Simulation summary

Calculations on rhombohedral Ge₃Sn (No. 160) with DFT (PBE) (remark: doubtful) yield a density of states within about 0.2 eV of the Fermi level of 0.075 states/eV per atom.
With DFT (PBEsol), we obtain for hexagonal PbRh₆Ge (No. 187) a density of states within about 0.2 eV of the Fermi level of 0.849 states/eV per atom.
Calculations on cubic VPbO₃ (No. 221) (lattice fixed to that of PbSbO₃) with DFT (PBE) yield a density of states within about 0.2 eV of the Fermi level of 0.475 states/eV per atom, a spin polarisation near the Fermi level of 99.87 % and a largest spin moment on one atom of 0.962 μB.
Calculations on monoclinic WSnTiSe₆ (No. 8) with DFT-LDA yield a density of states within about 0.2 eV of the Fermi level of 0.424 states/eV per atom.
With revPBE, we obtain for a 2D form of NbS₂ a density of states within about 0.2 eV of the Fermi level of 0.908 states/eV per atom and a mean in-plane Young's modulus of the sheet of 86.87 N/m.
With DFT (PBE), we obtain for T′-CuNd₂O₄ (No. 139) (shear strain of +1.8% between the [100] and [001] directions) a density of states within about 0.2 eV of the Fermi level of 1.413 states/eV per atom, a spin polarisation near the Fermi level of 94.18 %, a largest spin moment on one atom of 2.740 μB, an energy relative to the unstrained cell of 0.386 meV/atom and a shear stress of 0.533 GPa. As measured, unstrained CuNd2O4 (I4/mmm) has an ordered moment of 1.3 μB (for Nd, 0.4 K, neutron diffraction).
Calculations on tetragonal CuRuNb₂ (No. 123) (uniaxial [001] strain of -1%) with DFT (PBEsol) yield a density of states within about 0.2 eV of the Fermi level of 0.798 states/eV per atom, a mean Fermi velocity of 3.156 10⁵ m/s, an energy relative to the unstrained cell of 0.390 meV/atom and a uniaxial stress, positive in tension of -1.024 GPa.
Calculations on trigonal Pb₃Sn₂Si₃ (No. 156) (at 2 GPa) with PBE+SOC yield a density of states within about 0.2 eV of the Fermi level of 0.269 states/eV per atom.
With DFT-LDA, we obtain for trigonal Nb₃Hf₃C₄ (No. 156) a density of states within about 0.2 eV of the Fermi level of 0.568 states/eV per atom.
Calculations on TiTaN2 (P-6m2) (at 4 GPa) with optB88-vdW yield a density of states within about 0.2 eV of the Fermi level of 0.441 states/eV per atom and a mean Fermi velocity of 3.773 10⁵ m/s.
Calculations on monoclinic PtPd₃Ge₂Si₂ (No. 6) (uniaxial [100] strain of -0.5%) with r2SCAN meta-GGA yield a density of states within about 0.2 eV of the Fermi level of 0.241 states/eV per atom.
With DFT-LDA, we obtain for monoclinic Ti₃SeS₂ (No. 8) (under uniaxial strain of +1.6% in the [100] direction, other dimensions fixed) (remark: doubtful) a density of states within about 0.2 eV of the Fermi level of 0.204 states/eV per atom.
Calculations on trigonal Pb₂K₂CS (No. 156) with DFT (PBE) yield a density of states within about 0.2 eV of the Fermi level of 0.828 states/eV per atom.
With RPBE, we obtain for orthorhombic Sn₂Ni₅Pd (No. 25) a density of states within about 0.2 eV of the Fermi level of 0.651 states/eV per atom.
Calculations on a 2D form of Hf₂Se₃Te (strained +0.8% along both in-plane axes) with DFT (PBEsol) (remark: doubtful) yield a density of states within about 0.2 eV of the Fermi level of 0.099 states/eV per atom.
Calculations on Rb2AuMnCl6 (P-3m1) (on the lattice of Cs2AuMnCl6) with DFT (PBE) yield a density of states within about 0.2 eV of the Fermi level of 0.537 states/eV per atom, a spin polarisation near the Fermi level of 78.23 % and a largest spin moment on one atom of 4.026 μB.
With DFT (PBEsol), we obtain for tetragonal TiS (No. 129) (remark: doubtful: it relaxed to a cell whose proportions differ from the given one's by over 8%) a density of states within about 0.2 eV of the Fermi level of 0.873 states/eV per atom and a mean Fermi velocity of 3.497 10⁵ m/s.
With r²SCAN+rVV10, we obtain for trigonal CSi₃ (No. 156) ((0001) biaxial strain, ε = +1%) a density of states within about 0.2 eV of the Fermi level of 0.138 states/eV per atom.
With vdW-DF, we obtain for monoclinic MnCrP₂S₆ (No. 5) (+1.5% equibiaxial strain in (001), other strain components zero) (remark: doubtful) a density of states within about 0.2 eV of the Fermi level of 0.456 states/eV per atom and a spin polarisation near the Fermi level of 47.89 %.
With DFT-LDA, we obtain for Bi-V a density of states within about 0.2 eV of the Fermi level of 0.632 states/eV per atom and a mean Fermi velocity of 13.86 10⁵ m/s.
With DFT (PBE), we obtain for tetragonal Mg₂PCl (No. 115) (lattice fixed to that of Co₂PCl) a density of states within about 0.2 eV of the Fermi level of 0.365 states/eV per atom and a mean Fermi velocity of 7.062 10⁵ m/s.
With r2SCAN meta-GGA, we obtain for monoclinic Sn₄GeSi₃ (No. 6) (uniaxial [010] strain of -1%) a density of states within about 0.2 eV of the Fermi level of 0.059 states/eV per atom.
Calculations on GaS (Fm-3m) with PBE+D3(BJ) yield a density of states within about 0.2 eV of the Fermi level of 0.416 states/eV per atom and a mean Fermi velocity of 8.739 10⁵ m/s.
Calculations on rhombohedral ScAuSTe (No. 160) (lattice fixed to that of AuAlSTe) with r²SCAN+rVV10 (remark: doubtful) yield a density of states within about 0.2 eV of the Fermi level of 0.041 states/eV per atom.